KTaB2O6 (space group Pna2_1) was studied in r²SCAN, where its formation energy per atom equals -2.8 eV atom⁻¹.
Zr9Be8PbSi8Bi (space group P3m1) was studied in GGA-PBEsol, where its formation energy per atom equals -0.7 eV atom⁻¹.
Within r²SCAN, BaTb2S4 (space group Pnma) is found to have a formation energy per atom of -2.5 eV atom⁻¹.
Within HSE, SiB4O8 (space group I-4) is found to have a formation energy per atom of -2.6 eV atom⁻¹.
Within HSE06+D3, Na2InGaTe4 (space group I-4) is found to have a formation energy per atom of -0.6 eV atom⁻¹.
Ti2Ni4Pd5Al (space group P4/mmm) was studied in r²SCAN, where its formation energy per atom equals -0.5 eV atom⁻¹.
Within r²SCAN, Y2RhAs2 (space group P6_3/mmc) is found to have a formation energy per atom of -1.4 eV atom⁻¹.
PaPdGa4Sn (space group I4/mmm) was studied in r²SCAN, where its formation energy per atom equals -0.4 eV atom⁻¹.
BaCN2 (space group R-3m) was studied in r²SCAN+rVV10, where its formation energy per atom equals -1.0 eV atom⁻¹. Measurements on BaCN2 (phase not stated) find a formation enthalpy of -63.6 kcal/mol (298 K).
LaCo9Si4 (space group I4/mcm) was studied in r²SCAN, where its formation energy per atom equals -0.4 eV atom⁻¹.
Within HSE, La7Cu16InO32 (space group P2) is found to have a formation energy per atom of -1.6 eV atom⁻¹.
LaGa5Sn (space group P4/nmm) was studied in r²SCAN, where its formation energy per atom equals -0.4 eV atom⁻¹.
W3TeS5 (space group P-62m) was studied in r²SCAN+rVV10, where its formation energy per atom equals -0.8 eV atom⁻¹.
Hf3Sn2O8 (space group P2_1/c) was studied in r²SCAN, where its formation energy per atom equals -3.0 eV atom⁻¹.
Within r²SCAN, Ta5Ge2Si (space group I4/mcm) is found to have a formation energy per atom of -0.5 eV atom⁻¹.
Within r²SCAN, Tc3CO (space group P-3m1) is found to have a formation energy per atom of -0.5 eV atom⁻¹.
Cu3Ga5Sb2S6 (space group I-43m) was studied in r²SCAN, where its formation energy per atom equals -0.5 eV atom⁻¹.
Bi4SeS2 (space group R-3m) was studied in r²SCAN+rVV10, where its formation energy per atom equals -0.3 eV atom⁻¹.
Within r²SCAN+rVV10, Y5Al3Se12 (space group Ia-3d) is found to have a formation energy per atom of -1.7 eV atom⁻¹.
MgIn3Te4 (space group Pm-3m) was studied in r²SCAN, where its formation energy per atom equals -0.5 eV atom⁻¹.
Hf21Te8Se6 (space group Imm2) was studied in r²SCAN+rVV10, where its formation energy per atom equals -0.9 eV atom⁻¹.
MgTiOsIr (space group F-43m) was studied in r²SCAN, where its formation energy per atom equals -0.5 eV atom⁻¹.
Within r²SCAN, MoGe2 (space group Pnma) is found to have a formation energy per atom of -0.1 eV atom⁻¹.
Within r²SCAN, TiAu3 (space group I4/mmm) is found to have a formation energy per atom of -0.3 eV atom⁻¹.
Within r²SCAN, Fe10GaB3 (space group Fm-3m) is found to have a formation energy per atom of -0.1 eV atom⁻¹.
Ni2NbBO6 (space group Pnma) was studied in r²SCAN+U, where its formation energy per atom equals -2.3 eV atom⁻¹.
chalcopyrite AgGaSe2 (space group I-42d) was studied in r²SCAN+rVV10, where its formation energy per atom equals -0.5 eV atom⁻¹. As measured, it has a formation enthalpy of -239.4 kJ/mol (298 K, EMF).
Y7Cu16O29(BO3) (space group P1) was studied in HSE, where its formation energy per atom equals -1.6 eV atom⁻¹.
B2 IrAl was studied in r²SCAN, where its formation energy per atom equals -1.0 eV atom⁻¹. Experiment gives it a formation enthalpy of -185.5 kJ/mol (powder, direct synthesis calorimetry).
Within r²SCAN, Mg3Pd2 (space group P4/mbm) is found to have a formation energy per atom of -0.6 eV atom⁻¹.
Sr5Nb4O15 (space group P-3c1) was studied in r²SCAN, where its formation energy per atom equals -3.2 eV atom⁻¹.
ordered GeTe0.75S0.25 (space group R3m) was studied in r²SCAN+D4, where its formation energy per atom equals -0.1 eV atom⁻¹.